Computed values

According to DFT-LDA, TiSnTaS6 (P3m1, no. 156) has a D(E) averaged from about 0.2 eV below to about 0.2 eV above EF of 0.295 states/eV per atom. According to optB86b-vdW, iridium (Ir) (R-3m, no. 166) has a D(E) averaged from about 0.2 eV below to about 0.2 eV above EF of 1.101 states/eV per atom and a ⟨vF⟩ of 5.265 10⁵ m/s. According to DFT-LDA, TiNb2Rh3 (P4/mmm, no. 123) has a D(E) averaged from about 0.2 eV below to about 0.2 eV above EF of 0.765 states/eV per atom. According to GGA-PBEsol, Ti3TaIn2 (P4/mmm, no. 123) (at 2.5 GPa) has a D(E) averaged from about 0.2 eV below to about 0.2 eV above EF of 0.697 states/eV per atom. At the DFT-LDA level, Zr2MoAu (Fm-3m, no. 225) (+1% biaxial strain parallel to (001)) shows a D(E) averaged from about 0.2 eV below to about 0.2 eV above EF of 0.808 states/eV per atom and a ⟨vF⟩ of 3.940 10⁵ m/s. According to vdW-DF-cx, HfNb3 (Fm-3m, no. 225) has a D(E) averaged from about 0.2 eV below to about 0.2 eV above EF of 1.625 states/eV per atom and a ⟨vF⟩ of 4.600 10⁵ m/s. At the HSE06 hybrid DFT level, Ba2ScO3 (Immm, no. 71) shows a D(E) averaged from about 0.2 eV below to about 0.2 eV above EF of 0.105 states/eV per atom. According to r2SCAN meta-GGA, Ga2NAs (P3m1) (-1% biaxial strain in the (0001) plane) has a D(E) averaged from about 0.2 eV below to about 0.2 eV above EF of 0.114 states/eV per atom, an intraband plasma frequency ωp (isotropic average) of 2.489 eV, an in-plane Drude plasma frequency of 2.726 eV, a c-axis unscreened plasma energy of 1.927 eV, a (ρλ)_avg over directions of 48.81 10⁻¹⁶ Ω m² and a ρλ perpendicular to the c-axis of 39.57 10⁻¹⁶ Ω m². According to GGA-PBEsol, EuMnCoP2 (I-4m2, no. 119) has a D(E) averaged from about 0.2 eV below to about 0.2 eV above EF of 0.836 states/eV per atom, a spin polarisation near the Fermi level of 43.65 % and a largest local spin magnetic moment μ_spin of 6.647 μ_B. According to HISS+SOC, Mg2Au3Sb (P-3m1, no. 164) has a D(E) averaged from about 0.2 eV below to about 0.2 eV above EF of 0.218 states/eV per atom. At the GGA-PBEsol level, Sc5Co4Pt (P4/mmm, no. 123) shows a D(E) averaged from about 0.2 eV below to about 0.2 eV above EF of 0.510 states/eV per atom, a spin polarisation near the Fermi level of 31.46 % and a largest local spin magnetic moment μ_spin of 0.626 μ_B. At the GGA-PBEsol level, BaRh2Ge2 (I4/mmm, no. 139) (at the lattice parameters of BaAg2Ge2) shows a D(E) averaged from about 0.2 eV below to about 0.2 eV above EF of 0.827 states/eV per atom, an intraband plasma frequency ωp (isotropic average) of 4.089 eV, an in-plane Drude plasma frequency of 4.169 eV, a c-axis unscreened plasma energy of 3.924 eV, a (ρλ)_avg over directions of 12.45 10⁻¹⁶ Ω m² and a ρλ perpendicular to the c-axis of 10.79 10⁻¹⁶ Ω m². At the r2SCAN+D3(BJ)+SOC level, Sc2Cu2C (R-3m, no. 166) shows a D(E) averaged from about 0.2 eV below to about 0.2 eV above EF of 0.358 states/eV per atom. At the r2SCAN+SOC level, WAlO4 (Cmmm) (-3% uniaxial strain along [001]) shows a D(E) averaged from about 0.2 eV below to about 0.2 eV above EF of 0.165 states/eV per atom. At the HSE06 hybrid DFT level, AgTeF6 (Fm-3m, no. 225) (+1.6% biaxial strain parallel to (111)) shows a D(E) averaged from about 0.2 eV below to about 0.2 eV above EF of 0.212 states/eV per atom, an E(ε) − E(0) of 0.530 meV atom⁻¹ and an average in-plane stress (tensile positive) of 0.239 GPa. At the OFR2 level, Y2Pd2Ge (Immm, no. 71) (at the lattice parameters of La2Pd2Ge) shows a D(E) averaged from about 0.2 eV below to about 0.2 eV above EF of 0.589 states/eV per atom. At the AM05 level, V3Mo3Sn2 (R32, no. 155) shows a D(E) averaged from about 0.2 eV below to about 0.2 eV above EF of 0.469 states/eV per atom. At the r2SCAN meta-GGA level, ordered Ga0.8Al0.2As0.2Sb0.8 (R3m, no. 160) shows a D(E) averaged from about 0.2 eV below to about 0.2 eV above EF of 0.027 states/eV per atom. According to vdW-DF2, Sr2Cu3Sn (R-3m, no. 166) has a D(E) averaged from about 0.2 eV below to about 0.2 eV above EF of 0.546 states/eV per atom. According to DFT-LDA, MgAsTe (Pmn2_1, no. 31) has a D(E) averaged from about 0.2 eV below to about 0.2 eV above EF of 0.444 states/eV per atom. According to LDA (VWN), γ′-Ni3Al (Pm-3m) has a D(E) averaged from about 0.2 eV below to about 0.2 eV above EF of 1.149 states/eV per atom, a ⟨vF⟩ of 2.124 10⁵ m/s, a spin polarisation near the Fermi level of -12.38 % and a largest local spin magnetic moment μ_spin of 0.113 μ_B. In experiments on it, the ordered moment is 0.075 μB (cubic Cu3Au type (L1_2), for Ni, magnetisation). According to HSE06 hybrid DFT, LaCu (R-3m, no. 166) (at the lattice parameters of SrCu) has a D(E) averaged from about 0.2 eV below to about 0.2 eV above EF of 0.870 states/eV per atom. According to GGA-PBEsol, YRu2GeP (I4mm) has a D(E) averaged from about 0.2 eV below to about 0.2 eV above EF of 0.347 states/eV per atom, an arithmetic mean of the Voigt and Reuss shear moduli of 91.97 GPa, a Hill-averaged Young's modulus of 233.3 GPa, a c11 of 299.1 GPa, a c12 of 125.0 GPa and a c13 of 103.0 GPa. At the HSE06 hybrid DFT level, CoPt2Ni (P4/mmm, no. 123) shows a D(E) averaged from about 0.2 eV below to about 0.2 eV above EF of 0.427 states/eV per atom, a spin polarisation near the Fermi level of -54.58 % and a largest local spin magnetic moment μ_spin of 2.439 μ_B. According to rev-vdW-DF2, YCu3Ge (P4mm) has a D(E) averaged from about 0.2 eV below to about 0.2 eV above EF of 0.494 states/eV per atom. At the GGA-PBEsol level, SnCGeSi5 (Pmm2, no. 25) (under +6.75% shear between [001] and [010]) shows a D(E) averaged from about 0.2 eV below to about 0.2 eV above EF of 0.104 states/eV per atom, an E(ε) − E(0) of 17.11 meV atom⁻¹ and a shearing stress of 4.250 GPa. According to DFT-LDA, Au3In (Pm-3m, no. 221) has a D(E) averaged from about 0.2 eV below to about 0.2 eV above EF of 0.309 states/eV per atom and a ⟨vF⟩ of 11.70 10⁵ m/s. At the MS-B86bl level, YTiWIr2 (I-4m2) shows a D(E) averaged from about 0.2 eV below to about 0.2 eV above EF of 0.643 states/eV per atom. According to GGA-PBEsol, TiNbCN (P4/mmm) (on the lattice of ZrNbCN) has a D(E) averaged from about 0.2 eV below to about 0.2 eV above EF of 0.437 states/eV per atom and a ⟨vF⟩ of 6.493 10⁵ m/s. According to MN15-L, Cu2SnTe3 (Imm2, no. 44) (at 6 GPa) has a D(E) averaged from about 0.2 eV below to about 0.2 eV above EF of 0.042 states/eV per atom. At the r2SCAN meta-GGA level, CaZnGa6 (P4/mmm) shows a D(E) averaged from about 0.2 eV below to about 0.2 eV above EF of 0.302 states/eV per atom. According to r2SCAN meta-GGA, BaSc2Zn2 (Cmmm) has a D(E) averaged from about 0.2 eV below to about 0.2 eV above EF of 1.180 states/eV per atom.